First-principles data

Calculations on GaIn2As3 (P3m1) with PET-OMat-S (machine-learned potential) yield a mean atomic volume of 28 A^3/atom. With DFT (PBE), we obtain for Zr2LaRbO6 (P4/mmm) an effective mass of electrons of 0.60 m0. With PBE+U, we obtain for MnLi2F4 (P4_322) a mean atomic volume of 11 A^3/atom. Calculations on Cd2AsI (P3m1) with PET-OMAD-S+D3(BJ) (machine-learned potential) yield an elastic stiffness coefficient c44 of 1.14 GPa and a Poisson's ratio (Hill) of 0.401. With rSCAN, we obtain for GaAl3Sb4 (Pmm2) (remark: doubtful: it includes the strain energy of another functional's geometry) a ΔEf of 0.1 eV per atom. With DFT (PBE), we obtain for SnSiO4 (Cmmm) (+1.6% biaxial strain in the (100) plane) (remark: without LO-TO splitting) a top zone-centre optical mode of 776 1/cm. Calculations on Ni2SrGe2 (I4/mmm) (at 3 GPa) with DFT (PBEsol) yield a calculated band gap of 0.0 eV. In the lab, Ni2SrGe2 (ThCr2Si2 type, I4/mmm) at ambient pressure shows a band gap of 0 eV (a metal, no gap). Calculations on AlB2Sb3 (Amm2) with DFT-LDA (remark: doubtful: it includes the strain energy of another functional's geometry) yield a ΔEf of 0.8 eV per atom. Calculations on WS3 (P-42_1m) with optB88-vdW yield an energy relative to the P4/nmm phase of -150.6 meV/atom. With GW (G0W0@PBE), we obtain for GaAlO3 (R3c) a calculated band gap of 6.2 eV. Experimentally, GaAlO3 (alloy, R-3c) has a band gap of 6.45 eV (film, XPS energy-loss onset). Calculations on příbramite (CuSbSe2) (under biaxial strain of +1.5% in the (001) plane) with DFT (PBE) yield an effective mass of electrons of 0.34 m0. With MACE-MPA-0 (machine-learned potential), we obtain for TiNbCo4 (F-43m) (+3.6% biaxial strain in the (111) plane, other dimensions held) a strain energy Es of 41.59 meV/atom and an average in-plane stress (σxx + σyy)/2 (tensile > 0) of 13.42 GPa. With LAK, we obtain for NbSiC2 (P3m1) (-1% biaxial strain in the (0001) plane) a density of states N(E) averaged over approximately EF ± 0.2 eV of 0.333 states/eV per atom. Calculations on AlGa5N6 (Cm) (under biaxial strain of +4.5% in the (100) plane) with PBEsol+D3(BJ) yield an effective mass of electrons of 0.14 m0. With SevenNet-l3i5+D3(BJ) (machine-learned potential), we obtain for Hf4ZrSe10 (P-3m1) (-2.4% biaxial strain in the (0001) plane, other dimensions held) a strain energy Es of 11.82 meV/atom and an average in-plane stress (σxx + σyy)/2 (tensile > 0) of -3.360 GPa. Calculations on ordered Hf0.75Zr0.25N (Cmmm) (under biaxial strain of +1% in the (001) plane) with SevenNet-0 (machine-learned potential) yield a strain energy Es of 2.656 meV/atom and an average in-plane stress (σxx + σyy)/2 (tensile > 0) of 3.576 GPa.